## tetragonal LaRu2P2 (I4/mmm)
DFT (PBEsol) results
density of states within about 0.4 eV of the Fermi energy: 0.499 states/eV per atom

## SnSb2Te4 (C2/m)
SCAN results
remark: doubtful: the cells may differ in a second way, such as a distortion that only some of them made, so their differences needn't come from the stated change
density of states within about 0.4 eV of the Fermi energy: 0.349 states/eV per atom

## tetragonal FeCr2S4 (iron thiochromite) (I41/amd), Ti at the Cr position, 1 in every 8 substituted
DFT-LDA results
density of states within about 0.4 eV of the Fermi energy: 0.659 states/eV per atom
spin polarization around the Fermi energy: 60.66 %
net μ_spin per cell: 5.861 Bohr magnetons
maximum atom-resolved spin moment: 2.751 Bohr magnetons

## full-Heusler VMn2Al
DFT (PBE) results
remark: doubtful
density of states within about 0.4 eV of the Fermi energy: 0.681 states/eV per atom
spin polarization around the Fermi energy: -81.80 %
maximum atom-resolved spin moment: 1.408 Bohr magnetons
experimental value: ordered moment 1.5 μB (for Mn, give or take 0.3, by neutron diffraction)

## NiCuAl2 (Cm), Fe substituting for Cu, 25% Fe
DFT (PBE) results
density of states within about 0.4 eV of the Fermi energy: 0.353 states/eV per atom
spin polarization around the Fermi energy: -13.16 %
net μ_spin per cell: 0.929 Bohr magnetons
maximum atom-resolved spin moment: 1.151 Bohr magnetons

## TaWTe4 (P-6m2)
optB88-vdW results
density of states within about 0.4 eV of the Fermi energy: 0.443 states/eV per atom

## triclinic Si6GeC3Sn2 (P1)
DFT (PBEsol) results
density of states within about 0.4 eV of the Fermi energy: 0.166 states/eV per atom
Voigt–Reuss–Hill shear modulus: 46.78 GPa
isotropic Young's modulus in the Voigt–Reuss–Hill (VRH) scheme: 118.5 GPa
highest zone-center phonon frequency of the computed cell: 1110 cm-1

## orthorhombic Ca3Ga8 (Immm), Zn at the Ga position (site 2 of 4), x_Zn = 6.25%
DFT (PBEsol) results
density of states within about 0.4 eV of the Fermi energy: 0.352 states/eV per atom

## Au5Sb (R32)
DFT (PBEsol) results
remark: doubtful
density of states within about 0.4 eV of the Fermi energy: 0.316 states/eV per atom

## NiAs-type chromium monoantimonide, (11-20) face, 6.0 Å thin film
DFT (PBE) results
density of states within about 0.4 eV of the Fermi energy: 0.664 states/eV per atom
spin polarization around the Fermi energy: 26.65 %
maximum atom-resolved spin moment: 3.294 Bohr magnetons

## trigonal ZrSnS3Te (P3m1), Al at the Sn position (next to 6 S), 1 in every 6 substituted
PBE+D3(BJ) results
density of states within about 0.4 eV of the Fermi energy: 0.241 states/eV per atom

## cubic Sc6In2CN (Fm-3m)
r2SCAN meta-GGA results
density of states within about 0.4 eV of the Fermi energy: 0.321 states/eV per atom

## bcc elemental bismuth
revPBE results
remark: doubtful
density of states within about 0.4 eV of the Fermi energy: 0.612 states/eV per atom

## hexagonal TaSe2 (tantalum(IV) selenide) (P63/mmc)
PBE+D3(BJ) results
remark: doubtful
density of states within about 0.4 eV of the Fermi energy: 0.649 states/eV per atom

## gamma-titanium monoaluminide
DFT (PBEsol) results
density of states within about 0.4 eV of the Fermi energy: 0.876 states/eV per atom

## trigonal Hf3TaSe7Te (P3m1)
rev-vdW-DF2 results
density of states within about 0.4 eV of the Fermi energy: 0.276 states/eV per atom